Computed values

HgInGa4S8 (P-42m)
functional: PET-MAD-S 1.6 (machine-learned potential)
remark: doubtful: it relaxed to a cell whose proportions differ from the given one's by over 8%
B0: 44 GPa

V2MoGe2 (P4/mbm), +1% biaxial strain in the (110) plane
functional: HSEsol
average volume per atom: 14.0 A^3/atom

ordered PbS0.5Se0.5 (R3m)
functional: LDA
direction-averaged hole mass mh (harmonic mean): 0.214 m0
shear modulus (VRH average): 22.38 GPa
E_VRH: 59.60 GPa
stiffness matrix element C11: 78.30 GPa
stiffness matrix element C12: 43.49 GPa

alpha-Zn3P2 (P42/nmc), -1% biaxial strain in the (001) plane
functional: HSE06
lattice parameter a: 8.008 Å
c: 11.51 Å
mass density: 4.644 g/cm^3
mean nearest-neighbor separation: 2.357 Å
shortest P–neighbor distance in the first coordination shell: 2.325 Å
maximum distance from P to its first-shell neighbors: 2.587 Å
expt.: unstrained Zn3P2 (tetragonal, P42/nmc): a = 8.1, c = 11.45 Å, density 4.55 g/cm³ (286 K)

FeNi2Te4 (C2/m), -0.5% biaxial strain in the (100) plane
functional: PBEsol
lattice parameter a: 12.27 Å
unit-cell edge length b: 3.850 Å
c: 6.559 Å
mass density: 8.498 g/cm^3
mean nearest-neighbor separation: 2.544 Å
shortest Ni–neighbor distance in the first coordination shell: 2.537 Å

LiCa2AlSe4 (I-4)
functional: HSE06
electron effective mass m*: 0.31 m0

ordered BeHg0.5Zn0.5S2 (Cm)
functional: TASK
calculated Eg (direct): 2.942 eV

C6H14N4O6 (P21/c), +4.5% biaxial strain in the (100) plane, other dimensions held
functional: r2SCAN+D3(BJ)
calculated band-gap energy: 3.61 eV

ordered Hf0.5Ti0.5Si0.5Ge0.5 (P21/m)
functional: r2SCAN
enthalpy of formation: -0.73 eV/atom

Ti2GaC (R3m), +2% uniaxial strain along [1-100], other dimensions held
functional: PBEsol
calculated band-gap energy: 0.00 eV

ordered Sn0.5Ge0.5Se (P21/m)
functional: TPSS
remark: doubtful: it includes the strain energy of another functional's geometry
configurational energy (P21/c ordering taken as zero): 7.830 meV atom⁻¹

CsHgNO3Cl2 (P63/mmc), +0.5% biaxial strain in the (10-10) plane
functional: HSE12s
calculated band-gap energy: 5.29 eV
expt.: unstrained CsHgNO3Cl2 (P63/mmc): band gap 3.1 eV

Ga3Te2Se2 (C2/m)
functional: r2SCAN
average volume per atom: 24.2 A^3/atom

ordered PbMgS0.5Se1.5 (P4mm), at 4.5 GPa
functional: M06-HF
calculated Eg (direct): 5.892 eV

Cd2GeO4 (cadmium orthogermanate) (Pbam), on the lattice of Cd2SnO4
functional: optPBE-vdW
calculated band-gap energy: 0.00 eV
expt.: unstrained Cd2GeO4 (Pnma): band gap 3.15 eV (powder, photoelectrolysis spectra)

CrFeIr2 (Pmmm)
functional: r2SCAN
remark: doubtful: it relaxed to a cell whose proportions differ from the given one's by over 8%
lowest ω_opt(Γ) (< 0 if imaginary): 117.7 cm^-1

Sr2Cr3O5 (Cmmm)
functional: r2SCAN
mass density: 4.847 g/cm^3
mean nearest-neighbor separation: 2.128 Å
lattice parameter a: 4.004 Å
unit-cell edge length b: 20.12 Å
c: 3.498 Å
average distance from the Cr site to its 4 nearest neighbors: 2.000 Å

CuNiSnSe4 (Imma)
functional: r2SCAN
average volume per atom: 21.1 A^3/atom

CsBe4Sb3 (P4/mmm)
functional: r2SCAN+D4
average volume per atom: 23.2 A^3/atom

Pd6Se (R-3m)
functional: RPA@r2SCAN
enthalpy of formation: -0.06 eV/atom

Pb2BiNbO6 (R3)
functional: rev-vdW-DF2
enthalpy of formation: -1.86 eV/atom

chalcopyrite silver aluminium selenide, -0.5% uniaxial strain along [001]
functional: WC
average volume per atom: 24.1 A^3/atom
expt.: unstrained AgAlSe2 (I-42d): volume 23.83 Å³/atom (diffraction)

SbBi3 (Im-3m)
functional: LDA
average volume per atom: 31.5 A^3/atom

CaLaAuCu (F-43m)
functional: optB86b-vdW
average volume per atom: 23.8 A^3/atom

C30H36Br2N2O4 (P-1), at 1 GPa
functional: HISS
calculated band-gap energy: 2.46 eV

Zr3Ir2Cu (Cmmm), -4.5% uniaxial strain along [001]
functional: PET-OMAD-S (machine-learned potential)
ΔE vs. the undeformed cell: 4.397 meV atom⁻¹
applied uniaxial stress (σ > 0 for tension): -0.983 GPa

Cr3Al4 (I4/mmm), -0.8% biaxial strain in the (001) plane
functional: SCAN
net magnetization: 0.30 μB/atom

Sc2Co3Ir3B4 (P6/mmm), +2.25% shear strain between [1-100] and [0001]
functional: PBEsol
net magnetization: 0.00 μB/atom

cubic titanium(IV) sulfide (Fd-3m), +3.38% shear strain between [001] and [110]
functional: PBEsol
optical reflectivity at a wavelength of 589 nm: 38.12 %
index of refraction n for 589 nm light: 2.229
k (589 nm): 1.995
index of refraction n for 193 nm light: 1.134
k (193 nm): 1.816
expt.: unstrained TiS2 (P-3m1): refractive index 3.7

C2N2O6Se2 (C2/c)
functional: rVV10
direction-averaged hole mass mh (harmonic mean): 3.762 m0
shear modulus (VRH average): 7.43 GPa
E_VRH: 19.24 GPa
Poisson's ratio (Voigt–Reuss–Hill average): 0.294

WCo4 (I4/m)
functional: HSE06
average DOS within approximately ±0.2 eV of the Fermi level: 0.295 states/eV per atom
spin polarisation in the vicinity of the Fermi level: -65.17 %
largest atomic spin magnetic moment: 1.627 Bohr magnetons

Fe2PtPd4Ni5 (Pm), +0.75% biaxial strain in the (001) plane
functional: MACE-MPA-0 (machine-learned potential)
ΔE vs. the undeformed cell: 1.347 meV atom⁻¹
average in-plane stress (tensile positive): 2.171 GPa